First-principles data

| compound | space group | case | experiment | functional | remark | result |
|---|---|---|---|---|---|---|
| simple cubic tin | - | - | Sn (I41/amd): volume 27.05 Å³/atom (diffraction) | rSCAN | - | V/N 28.6 A^3/atom |
| Ni₃PtFe₄ | P4/mmm, no. 123 | - | - | PET-OMat-S (machine-learned potential) | - | V/N 11.9 A^3/atom |
| copper gallium oxide | P4mm, no. 99 | - | - | PBE+D3(BJ) | - | elastic modulus C44 -7.34 GPa |
| ordered NaPbCl₁.₅I₁.₅ | P4̄m2, no. 115 | external pressure of 0.5 GPa | - | DFT (PBE) | - | V/N 41.5 A^3/atom |
| rock-salt ZrN | Fm-3m | - | shear modulus 157 GPa (cubic rocksalt), Young's modulus 510 GPa (fcc), C11 471 GPa (295 K, neutron scattering), C12 88 GPa (295 K, neutron scattering) | DFT (PBE) | - | DOS within ~0.2 eV of EF 0.335 states/eV per atom; mean Fermi speed 10.19 10⁵ m/s; shear modulus (VRH average) 149.8 GPa; polycrystalline Young's modulus (Hill) 375.4 GPa; elastic modulus C11 538.8 GPa; elastic modulus C12 111.4 GPa |
| FeCoB2 | Pmn21 | +3% biaxial strain in the (001) plane | - | r2SCAN+rVV10 | - | magnetic moment 0.32 μ_B/atom |
| Cu₃CdO₄ | Pm, no. 6 | - | - | DFT (PBEsol) | - | calculated Eg 0.00 eV |
| molybdenum ditelluride | - | atomically thin sheet, in-plane εxx = εyy = -1% | - | DFT (PBEsol) | - | VBM depth below vacuum 4.90 eV |
| ordered PbHf₀.₅Ti₀.₅O₃ | Pmm2, no. 25 | - | - | DFT (PBE) | - | unit cell dimension a 4.066 Å; lattice parameter b 8.022 Å; c 4.302 Å; calculated density 8.721 g cm⁻³; average nearest-neighbour interatomic distance 2.054 Å |
| HfWCrC3 | P3m1 | - | - | DFT (PBE) | - | calculated Eg 0.00 eV |
| BAlAsSb | Pmm2, no. 25 | - | - | DFT (PBEsol) | without LO-TO splitting | ω_max(Γ) 556 cm-1 |
| Nb₂CN | Imma, no. 74 | - | - | DFT (LDA) | doubtful: it includes the strain energy of another functional's geometry | energy relative to the P4/nmm ordering -14.06 meV atom⁻¹ |
| InGa2Al2N5 | R3m | -0.8% biaxial strain in the (11-20) plane | - | DFT (PBEsol) | - | calculated direct band gap 0.986 eV |
| NbVN2 | Pmm2 | - | - | WC | doubtful: it includes the strain energy of another functional's geometry | ΔEf -1.29 eV/atom |
| AlCd₃Ni₃As | Pmm2, no. 25 | external pressure of 2.5 GPa | - | DFT (PBEsol) | - | maximum first-shell bond length around nickel 2.979 Å; (V − V0)/V0 -2.137 % |
| ordered Si₀.₅Sn₀.₅ | P6₃mc, no. 186 | - | - | DFT (PBE) | - | polycrystalline shear wave velocity 2.935 km s⁻¹; Debye characteristic temperature from elastic data 317.8 K |